formula  space group  system  measured  method  remark  result
L12 NbRu<sub>3</sub>  -  P = 7.5 GPa  -  PET-OMAD-S (machine-learned potential)  -  shear modulus (Hill average) 130.2 GPa; Young's modulus (Hill average) 342.3 GPa; elastic constant C11 415.7 GPa; elastic constant C12 252.8 GPa; elastic constant C44 178.4 GPa; Poisson's ratio (Hill average) 0.314
InPbTe  No. 166  -  -  rev-vdW-DF2  -  volume 38 Å³ per atom
HfTiO4  Pc  -2.4% biaxial strain in the (001) plane  -  PET-OMat-S (machine-learned potential)  -  lowest optical phonon at the zone centre (negative if imaginary) 117.7 cm⁻¹
GeIn<sub>2</sub>Te<sub>4</sub>  No. 160  -  -  r2SCAN+rVV10  -  volume 30 Å³ per atom
orthorhombic intermetallic HfNbW2Mo2  Imm2  -  -  DFT-r2SCAN  -  density of states within about 0.2 eV of the Fermi level 0.495 states/eV per atom
Al<sub>2</sub>InGaO<sub>6</sub>  No. 146  -  -  DFT (LDA)  doubtful  hole mass (harmonic mean over directions) 1.706 m_e
TiNbO4  Cmmm  -0.75% uniaxial strain along [100]  -  DFT-PBEsol  -  density of states within about 0.2 eV of the Fermi level 0.571 states/eV per atom; energy relative to the unstrained cell 0.943 meV/atom; uniaxial stress, positive in tension -3.507 GPa
TiSiC<sub>2</sub>  No. 186  -  -  DFT-PBEsol  -  hole mass (harmonic mean over directions) 0.545 m_e
Ga<sub>4</sub>PN<sub>3</sub>  No. 215  -  -  r2SCAN+SOC  -  bulk modulus 153 GPa
TaMnPtAl  F-43m  -  -  DFT-r2SCAN  -  magnetic moment 0.2 μB per atom
Ir<sub>3</sub>Cu<sub>5</sub>  No. 35  -  -  r2SCAN+rVV10  -  calculated band gap 0.0 eV
NbOI2  C2  -1% uniaxial strain along [001]  -  DFT (LDA)  doubtful  calculated smallest direct gap 0.535 eV
Li<sub>8</sub>HfO<sub>6</sub>  No. 148  P = 12 GPa  -  HSE06@PBE  -  calculated band gap 7.5 eV
ordered ZnS<sub>0.5</sub>Se<sub>0.5</sub>  No. 186  (0001) biaxial strain, ε = +2%  -  HSE06@PBE  -  calculated smallest direct gap 2.321 eV
niobium(V) oxychloride (NbOCl<sub>3</sub>)  No. 113  -  volume = 23.43 Å³/atom (diffraction)  r2SCAN+D3(BJ)  -  volume 23 Å³ per atom
PbHfO2S  P4/mmm  at 9 GPa  -  DFT-PBEsol  -  lowest optical phonon at the zone centre (negative if imaginary) -101.7 cm⁻¹